Sn<sub>2</sub>ZnMo<sub>3</sub>V<sub>6</sub> (Immm)
functional: MACE-MPA-0 (machine-learned potential)
atomic volume: 15.0 Å³ per atom

B<sub>4</sub>PAs<sub>2</sub>Sb (Pmm2), under biaxial strain of +1% in the (100) plane, other dimensions fixed
functional: HSE06
theoretical E<sub>gap</sub>: 1.29 eV

In<sub>2</sub>Rh<sub>4</sub>NbTa<sub>3</sub> (Amm2), under biaxial strain of +1.6% in the (010) plane, other dimensions fixed
functional: r²SCAN
mean nearest-neighbour distance: 2.722 Å
d<sub>min</sub>(Nb–first shell): 2.682 Å
largest Nb–ligand distance in the first coordination shell: 3.416 Å

W2AlNi (Pmm2), on the lattice of W2IrNi
functional: r²SCAN
mean nearest-neighbour distance: 2.586 Å
mean distance between the aluminum site and the 12 closest atoms: 2.709 Å

nickel monosilicide (P4/nmm), lattice fixed to that of PdSi
functional: PBEsol+DMFT
maximum PM-phase persistent d-shell moment: 0.045 μ_B
maximum short-time (τ = 0) d-shell moment: 0.998 μ_B
quasiparticle mass renormalization: 1.196

CrNbWN3 (P3m1)
functional: PBEsol+DMFT
remark: not the ground state
theoretical E<sub>gap</sub>: 0.00 eV

Al<sub>3</sub>Ga<sub>2</sub>Zr (P-4m2)
functional: HSE06
remark: without LO-TO splitting
highest Γ-point phonon frequency: 337 cm-1

Pd<sub>2</sub>HfMg (Cmmm)
functional: r²SCAN+rVV10
DOS near E<sub>F</sub> (about ±0.4 eV): 0.536 states/eV per atom

Sn<sub>2</sub>ZrY (Pm)
functional: HSE03
DOS near E<sub>F</sub> (about ±0.4 eV): 0.386 states/eV per atom

ZnInMg<sub>2</sub>Sr (I4mm)
functional: PBEsol
frequency of the lowest Γ-point optical mode (negative values denote imaginary frequencies): 83.90 cm-1

palladium ditelluride (P-3m1), uniaxial [0001] strain of -0.75%
functional: PBEsol
atomic volume: 23.8 Å³ per atom
measured: unstrained PdTe2 (P-3m1): volume = 23.90 Å³/atom (113 K, diffraction)

Zn<sub>2</sub>Pt<sub>2</sub>ZrSr (P-3m1)
functional: r²SCAN
lattice constant a: 4.387 Å
c-axis length: 7.455 Å
D<sub>calc</sub>: 9.351 g/cm³
mean nearest-neighbour distance: 2.734 Å